Computed values

Compound	Symmetry	System	Functional	Result	experiment
CaGa2S4	Cccm	-	PET-OMat-S (machine-learned potential)	average volume per atom 22.7 Å3/atom	CaGa2S4 (P21/c): volume 22.55 Å³/atom (270 K, diffraction)
Pb4SSe2Te	P2/m	biaxially strained by +0.8% in the (001) plane	r2SCAN meta-GGA	maximum distance from S to its first-shell neighbors 3.087 angstrom; strain component in the direction normal to (001) -0.830 %	-